Computed values

When the copper manganese vanadium fluoride CuMnVF₆ (space group P4₂nm) is calculated with MACE-MPA-0 (machine-learned potential), the elastic constant C11 is 93.29 GPa, the elastic constant C12 is 68.85 GPa, the elastic constant C13 is 73.82 GPa, the elastic constant C33 is 130.6 GPa and the elastic constant C44 is -17.10 GPa.
We ran MACE-MPA-0 (machine-learned potential) on Ni₂OS (space group P-6m2) (under 10 GPa) and found that its volume is 11.5 Å³/atom.
When the zirconium vanadium carbide Zr₅VC₄ (space group P-3m1) (in the unit cell of Ti₅VC₄) is calculated with PBE, the calculated band gap is 0.00 eV.
When Ir₃Pb intermetallic (space group Pm-3m) is calculated with LDA (remark: doubtful), the mean Fermi velocity is 2.301 10⁵ m/s.
When the lanthanum aluminum oxide LaAlO₃ (space group I4/mcm) (+1% strain applied along the [001] axis) is calculated with PET-MAD-S 1.6 (machine-learned potential), the energy relative to the unstrained cell is 0.806 meV/atom and the uniaxial stress, positive in tension is 2.360 GPa.
Experiment gives MgZnO2 (alloy, P63mc) a band gap of 4.5 eV (film). We ran PBE+D3(BJ) on MgZnO2 (space group Pmn21) (+2% biaxial strain in the (001) plane) and found that its calculated smallest direct gap is 1.934 eV.
When the scandium gallium nitride ScGaN₂ (space group R-3m) (in the unit cell of ScInN₂) is calculated with LDA, the calculated band gap is 1.35 eV.
We ran MACE-MPA-0 (machine-learned potential) on Bi₂TaSbO₈ (space group Immm) and found that its volume is 14.7 Å³/atom.